DFT results

[DFT (LDA)] Heusler VRu2Si, at 5 GPa (remark: not the ground state): average volume per atom = 12.3 A^3/atom
[DFT-PBEsol] PbO2 [Pnnm], at 3 GPa: average volume per atom = 13.8 A^3/atom; vs lab value: PbO2 (P42/mnm) at ambient pressure: volume 13.87 Å³/atom (diffraction)